Formula & Space group & Case & Method & Result & measured \\
\hline
VTi$_3$Si$_4$ & Pmmm & - & PBEsol & lattice parameter a 3.500 Å; lattice parameter b 4.184 Å; lattice parameter c 7.519 Å; crystallographic density D$_x$ 4.628 g/cm³; average nearest-neighbor distance 2.555 Å; distance from vanadium to the closest atom in its first coordination shell 2.539 Å & - \\
diindium tritelluride & R$\bar{3}$m & at 4.5 GPa & PBE+D3(BJ) & lattice parameter a 4.183 Å; lattice parameter c 27.33 Å; crystallographic density D$_x$ 7.367 g/cm³; average nearest-neighbor distance 2.898 Å; average nearest-neighbor distance at the 6-coordinate In site 2.952 Å & In2Te3 (F-43m) at ambient pressure: density 5.798 g/cm³ (X-ray); In2Te3 (tetradymite type, R-3m): a = 4.27, c = 29.65 Å (high-pressure phase) \\
ordered W$_{0.5}$Mo$_{0.5}$N & P3m1 & +1.5% biaxial strain in the (0001) plane & LDA & lattice parameter a 2.867 Å; lattice parameter c 11.25 Å; crystallographic density D$_x$ 12.77 g/cm³; average nearest-neighbor distance 2.149 Å; distance from nitrogen to the closest atom in its first coordination shell 2.126 Å; longest N bond length in the first coordination shell 2.227 Å & - \\
TaNbC & P3m1 & +1.5% uniaxial strain along [0001] & PBE & lattice parameter a 3.119 Å; lattice parameter c 25.27 Å; crystallographic density D$_x$ 11.15 g/cm³; average nearest-neighbor distance 2.199 Å; distance from tantalum to the closest atom in its first coordination shell 2.195 Å; longest Ta bond length in the first coordination shell 2.202 Å & - \\
Al$_5$InWO$_{12}$ & P1 & +0.5% biaxial strain in the (001) plane & PBE & lattice parameter a 5.686 Å; lattice parameter b 5.822 Å; lattice parameter c 6.016 Å; crystallographic density D$_x$ 5.472 g/cm³; average nearest-neighbor distance 1.899 Å; distance from aluminum to the closest atom in its first coordination shell 1.839 Å & - \\
CrMn2GaN & P4/mmm & -1% biaxial strain in the (001) plane & LDA & lattice parameter a 3.677 Å; lattice parameter c 7.442 Å; crystallographic density D$_x$ 8.106 g/cm³; average nearest-neighbor distance 1.991 Å; distance from chromium to the closest atom in its first coordination shell 1.839 Å; longest Cr bond length in the first coordination shell 1.839 Å & - \\
Ba$_2$ZrTiO$_6$ & P4/mmm & - & PBE & lattice parameter a 4.148 Å; lattice parameter c 8.224 Å; crystallographic density D$_x$ 5.983 g/cm³; average nearest-neighbor distance 2.196 Å; distance from oxygen to the closest atom in its first coordination shell 1.959 Å; longest O bond length in the first coordination shell 2.153 Å & - \\
Sb$_{10}$Te$_3$ & R$\bar{3}$m & -3% biaxial strain in the (0001) plane & PBEsol & lattice parameter a 4.186 Å; lattice parameter c 76.42 Å; crystallographic density D$_x$ 6.874 g/cm³; average nearest-neighbor distance 2.950 Å; distance from tellurium to the closest atom in its first coordination shell 2.997 Å; longest Te bond length in the first coordination shell 3.401 Å & unstrained Sb10Te3 (R-3m): a = 4.289, c = 75.51 Å (293 K, diffraction) \\
Fe2Pt3Ni3 & P4mm & - & PBEsol & lattice parameter a 3.748 Å; lattice parameter c 7.161 Å; crystallographic density D$_x$ 14.41 g/cm³; average nearest-neighbor distance 2.518 Å & - \\
BaSrTa$_2$O$_6$ & Amm2 & +0.8% uniaxial strain along [100] & PBE & lattice parameter a 7.846 Å; lattice parameter b 3.192 Å; lattice parameter c 10.95 Å; crystallographic density D$_x$ 8.272 g/cm³; average nearest-neighbor distance 2.188 Å; distance from oxygen to the closest atom in its first coordination shell 2.028 Å & - \\
ordered GaSe$_{0.5}$S$_{0.5}$ & R3m & at 6 GPa & PBE+D3(BJ) & lattice parameter a 3.591 Å; lattice parameter c 21.93 Å; crystallographic density D$_x$ 5.096 g/cm³; average nearest-neighbor distance 2.371 Å; distance from gallium to the closest atom in its first coordination shell 2.336 Å; longest Ga bond length in the first coordination shell 2.415 Å & - \\
InGaAlN$_3$ & Cm & -1% biaxial strain in the (001) plane & PBEsol & lattice parameter a 11.94 Å; lattice parameter b 3.228 Å; lattice parameter c 7.829 Å; crystallographic density D$_x$ 5.767 g/cm³; average nearest-neighbor distance 1.943 Å; distance from gallium to the closest atom in its first coordination shell 1.898 Å & - \\
AlB$_2$N$_3$ & Cmc2$_1$ & at 12 GPa & r2SCAN & lattice parameter a 2.687 Å; lattice parameter b 14.49 Å; lattice parameter c 4.289 Å; crystallographic density D$_x$ 3.603 g/cm³; average nearest-neighbor distance 1.594 Å; distance from aluminum to the closest atom in its first coordination shell 1.796 Å & - \\
IrSbS & Pmn2$_1$ & - & LDA & lattice parameter a 3.818 Å; lattice parameter b 4.866 Å; lattice parameter c 5.978 Å; crystallographic density D$_x$ 10.35 g/cm³; average nearest-neighbor distance 2.428 Å & IrSbS (tolovkite, P213): density 10.5 g/cm³ (calculated from X-ray cell) \\
Ti$_4$Al$_2$CN & P$\bar{3}$m1 & - & PBEsol & lattice parameter a 3.004 Å; lattice parameter c 13.55 Å; crystallographic density D$_x$ 4.256 g/cm³; average nearest-neighbor distance 2.263 Å; distance from carbon to the closest atom in its first coordination shell 2.081 Å; longest C bond length in the first coordination shell 2.081 Å & Ti2AlC0.5N0.5 (alloy, hexagonal, P63/mmc): density 4.2 g/cm³ (polycrystal, experimental density) \\
In$_2$Ga$_2$AsSb$_3$ & Imm2 & at 0.5 GPa & r2SCAN & lattice parameter a 5.481 Å; lattice parameter b 5.511 Å; lattice parameter c 13.97 Å; crystallographic density D$_x$ 6.371 g/cm³; average nearest-neighbor distance 2.713 Å & - \\